SnGeSe2 (Pmc21) was studied in vdW-DF-cx, where its crystal density equals 5.96 g/cm³ and its energy above the convex hull of competing phases equals 10 meV per atom.
LiScS2 (R-3m) was studied in r²SCAN, where its shear modulus equals 39 GPa and its Young's modulus of elasticity equals 97 GPa.
Within r²SCAN, LiCa2FeN2 (#136) is found to have a magnetic moment of 0.0 μB/atom.
Within r²SCAN, Li3Ca2SbO6 (#70) is found to have a magnetic moment of 0.0 μB/atom.
NdScSi (#139) was studied in r2SCAN+rVV10, where its principal plasma energy ratio ħω_p,mid/ħω_p,max equals 1, its α_sol (flat surface) equals 52 %, its visible light transmittance of a film 10 nm thick equals 29 %, its quasi-static Q_LSPR (−ε1/ε2) at 633 nm equals 0.00, its reflectivity R(λ = 633 nm) equals 50 % and its reflectance difference between polarizations at 633 nm equals 10 points.
Within r2SCAN, for the best-conducting or the mean polarisation, Ta3Nb7 (#12) (remark: above a zero of ε1 at 2.06 eV that is too damped to count) is found to have a ħω_p of the lowest plasmon (most conductive polarisation or polarisation average) of 13.61 eV.
Within r²SCAN, the (110) surface of Li2CuSn (F-43m) is found to have a work function Φ of 4.0 eV.
Within r²SCAN, Co2CuGe2 (#51) is found to have a formation enthalpy of -0.1 eV per atom.
Within r2SCAN+rVV10, BaGe2P2 (P42mc) is found to have a crystal density of 4.63 g/cm³, an energy above the convex hull of competing phases of -21 meV per atom and a cohesive energy (E_coh) of 4.13 eV per atom. When it is measured, the density is 4.6 g/cm³ (single crystal, measured density).
Within Meep, on r2SCAN, SrZn (#63) is found to have an image contrast of the mask's dense lines of 95.7 % and a mask's best-focus shift between two pitches of 13.9 nm.
FeSn2 (#140) was studied in r²SCAN, where its redness minus yellowness (a* − b*) equals 3.4.
Within HSEsol, rocksalt-derived Mg2NbN3 (#12) is found to have a computed VBM–CBM gap of 1.8 eV.
SnO2 (#43) was studied in r2SCAN+rVV10, where its crystal density equals 4.22 g/cm³, its energy above the convex hull of competing phases equals 594 meV per atom and its cohesive energy (E_coh) equals 4.41 eV per atom. As measured, SnO2 (P42/mnm) has a cohesive energy of 1381.1 kJ/mol (standard enthalpy of atomisation at 298 K). As measured, SnO2 (phase not stated) has a density of 6950 kg/m³ (tetragonal).
triplite (Mn2(PO4)F) was studied in r2SCAN+U, where its atomic volume equals 12 Å³ per atom. Experimentally, Mn2(PO4)F (C2/c) has a volume of 11.92 Å³/atom (diffraction).
Within r2SCAN, with independent particles, Mn2Al (#139) is found to have a 248 nm k value of the film of 2.20 and a film n at 248 nm of 1.73.
Within r²SCAN, the (01-18) surface of NaSc3Se4 (R-3m) is found to have a surface energy σ of 0.4 J m-2.
Within r2SCAN+rVV10, chalcopyrite LiInSe2 (I-42d) is found to have a computed VBM–CBM gap of 2.1 eV. When LiInSe2 (Pna21) is measured, the band gap is 2.83 eV (300 K, UV-vis-NIR transmission).
Within r²SCAN, yavapaiite-type BaHf(PO4)2 is found to have a crystal density of 4.70 g/cm³, an energy above the convex hull of competing phases of -16 meV per atom and a cohesive energy (E_coh) of 6.26 eV per atom.
Within r²SCAN, Cu2GaAlSe4 (#82) is found to have a crystal density of 5.17 g/cm³, an energy above the convex hull of competing phases of 1 meV per atom and a cohesive energy (E_coh) of 3.71 eV per atom.
Within r2SCAN, from the optical spectrum, Ti3GaC4 (#221) is found to have a free-carrier plasma frequency ωp of 4.95 eV.
Within r²SCAN, orthorhombic MgGeN2 is found to have a lattice contribution to the thermal conductivity along a at 300 K (Boltzmann transport, r2SCAN functional) of 62.58 W m-1 K-1, a r2SCAN lattice thermal conductivity κL in the b direction at 300 K from the phonon Boltzmann equation of 66.05 W m-1 K-1, a c-axis lattice thermal conductivity at 300 K from the Boltzmann transport equation with r2SCAN of 67.57 W m-1 K-1, a phonon mean free path at which the normalized cumulative κL reaches 0.5 (BTE with r2SCAN, T = 300 K) of 279.9 nm, an average lattice thermal conductivity κL at 300 K without isotope scattering (Boltzmann transport equation, r2SCAN) of 72.27 W m-1 K-1 and a four-phonon scattering rate of heat-carrying phonons normalized to their total rate at 300 K (Boltzmann equation, r2SCAN functional) of 1.9 %.
Within r²SCAN, LaYAl4 (#216) is found to have an electrical resistivity due to phonon scattering at 300 K along the least resistive direction of 68.35 μΩ·cm.
Within the bands' velocities (r2SCAN, with PBEsol's spin-orbit correction), Sr2IrO3 (#71) is found to have a Drude plasma frequency from r2SCAN, SOC-corrected where applicable of 3.10 eV.
Within HSE, BaPbTeO6 (#149) is found to have a κL along the highest-κL direction (BTE, HSE06, 300 K) of 5.11 W m-1 K-1.